First-principles data

TlRb$_2$KCl$_6$ (R$\bar{3}$, No. 148) by PET-OMat-S (machine-learned potential) => minimum optical phonon frequency ω$_{min}$ at the Γ point (imaginary modes negative) 34.95 cm⁻¹
AlInZnTe$_4$ (I$\bar{4}$, No. 82) by DFT-HSE06 => enthalpy of formation -0.56 eV/atom
GeSi$_5$C$_6$ (R3, No. 146) by DFT-r2SCAN (remark: without LO-TO splitting) => highest Γ-point phonon frequency 848 cm⁻¹
Bi$_2$S$_2$Se (R$\bar{3}$m, No. 166) by PET-MAD-S 1.6+D3(BJ) (machine-learned potential) => polycrystalline shear modulus in the Voigt-Reuss-Hill approximation 19.00 GPa, Hill Young's modulus E$_H$ 48.45 GPa, elastic stiffness coefficient c$_{11}$ 77.23 GPa, elastic stiffness coefficient c$_{12}$ 24.19 GPa, elastic stiffness coefficient c$_{13}$ 22.56 GPa, elastic stiffness coefficient c$_{33}$ 42.86 GPa
ordered Cd$_{0.5}$Mg$_{0.5}$S$_{0.5}$Se$_{0.5}$ (R3m, No. 160), (0001) biaxial strain, ε = +0.75% by r2SCAN+rVV10+SOC => theoretical lowest direct bandgap 1.574 eV
GaIn$_3$NAs$_3$ (P3m1, No. 156) by DFT-HSE06 => V/N 23.6 Å³/atom
Cu$_4$Sc$_3$Y (P4/mmm, No. 123) by DFT-PBEsol => mean density of states in a window of roughly ±0.2 eV centred on E$_F$ 0.644 states/eV per atom, polycrystalline shear modulus in the Voigt-Reuss-Hill approximation 38.73 GPa, Hill Young's modulus E$_H$ 101.8 GPa, elastic stiffness coefficient c$_{11}$ 150.5 GPa, elastic stiffness coefficient c$_{12}$ 52.44 GPa, elastic stiffness coefficient c$_{13}$ 70.79 GPa
Sn$_2$HfS$_4$Se$_2$ (P$\bar{3}$m1, No. 164) by HISS => theoretical lowest direct bandgap 2.305 eV
Hf$_2$N$_2$Se (P$\bar{3}$m1, No. 164) by PET-OMat-S (machine-learned potential) => lattice thermal conductivity at 300 K, averaged over x, y and z 13.82 W/(m K), basal-plane (⊥ c) lattice thermal conductivity at T = 300 K 17.42 W/(m K), κ$_{ph}$ ∥ c at 300 K 6.619 W/(m K), mean phonon thermal conductivity κ$_{ph}$ at 300 K, excluding phonon-isotope scattering 14.81 W/(m K)
PdAs$_2$ (Pnnm, No. 58) by optB88-vdW => V/N 19.5 Å³/atom [experiment: PdAs2 (Pa-3): volume 17.81 Å³/atom (diffraction)]
CuLi$_2$KO$_2$ (I4/mmm, No. 139) by SOGGA => elastic stiffness coefficient c$_{11}$ 76.29 GPa, elastic stiffness coefficient c$_{12}$ 50.53 GPa, elastic stiffness coefficient c$_{13}$ 41.26 GPa, elastic stiffness coefficient c$_{33}$ 68.20 GPa, elastic stiffness coefficient c$_{44}$ -1.26 GPa
WSi5C6 (P3m1) by AM05 => theoretical bandgap energy 0.00 eV
WGa$_2$Ba$_3$O$_9$ (P$\bar{3}$m1, No. 164) by PET-OMat-S+D3(BJ) (machine-learned potential) => V/N 13.3 Å³/atom
VSi$_2$ (Fddd, No. 70) by DFT-PBEsol => V/N 12.4 Å³/atom [experiment: VSi2 (P6422): volume 12.82 Å³/atom (diffraction)]
Ni$_3$Zn$_2$As (R$\bar{3}$m, No. 166) by DFT (LDA) => enthalpy of formation -0.18 eV/atom
Rh$_3$Si (I4/mcm, No. 140) by DFT (LDA) (remark: doubtful: it includes the strain energy of another functional's geometry) => enthalpy of formation -0.53 eV/atom
Hf$_2$Sc$_2$O$_7$ (C2/m, No. 12) by DFT-HSE06 => theoretical lowest direct bandgap 6.201 eV
PtZr$_2$Ti (Ama2, No. 40) by DFT-r2SCAN => crystal density 9.422 g/cm3, ⟨d$_{NN}$⟩ 2.703 Å, unit-cell edge length a 5.358 Å, b-axis lattice constant 7.516 Å, unit-cell edge length c 7.447 Å, ⟨d⟩ from the Zr site to its 14 NNs 3.091 Å
SnZnLi$_2$SeTe$_3$ (Cm, No. 8) by DFT-r2SCAN => orientationally averaged effective hole mass (harmonic average) 0.522 m_e
GaCoGe (F$\bar{4}$3m, No. 216) by DFT-PBEsol => V/N 14.4 Å³/atom
Mo$_3$Nb$_2$ (C2/m, No. 12) by DFT-PBEsol => minimum optical phonon frequency ω$_{min}$ at the Γ point (imaginary modes negative) 150.8 cm⁻¹
VCl$_2$ (C2/m, No. 12) by PET-OMat-S+D3(BJ) (machine-learned potential) (remark: doubtful: it relaxed to a cell whose proportions differ from the given one's by over 8%) => V/N 20.8 Å³/atom
TiSrF$_5$ (C2/c, No. 15), under an applied pressure of 4.5 GPa by r2SCAN+D3(BJ) => V/N 12.7 Å³/atom
Eu$_2$O$_2$Se (P$\bar{3}$m1, No. 164), uniaxially strained by -3% along [11$\bar{2}$0] by DFT-r2SCAN => net spin moment 2.41 μ_B/atom
PbTe$_2$ (I4/mcm, No. 140) by DFT-PBEsol => compression modulus 45 GPa
Al$_4$NAs$_2$P (R3m, No. 160) by DFT (LDA) => V/N 18.4 Å³/atom
Mg4MnSe2Te3 (Imm2) by DFT-HSE06 (remark: not the ground state) => enthalpy of formation -1.11 eV/atom
MnAl2S2Se2 (P1) by DFT (LDA) => enthalpy of formation -0.88 eV/atom
AgLiNaAs (F$\bar{4}$3m, No. 216) by PET-MAD-S 1.6 (machine-learned potential) (remark: without LO-TO splitting) => highest Γ-point phonon frequency 260 cm⁻¹
WZrSe$_2$Te$_2$ (P2/m, No. 10) by rev-vdW-DF2 => minimum optical phonon frequency ω$_{min}$ at the Γ point (imaginary modes negative) 61.09 cm⁻¹
Ta$_2$AsPO$_{10}$ (P$\bar{4}$m2, No. 115) by HSE12 => theoretical bandgap energy 5.69 eV
Cu$_2$SiTe$_3$ (Cmc2$_1$, No. 36) by HISS => theoretical lowest direct bandgap 1.678 eV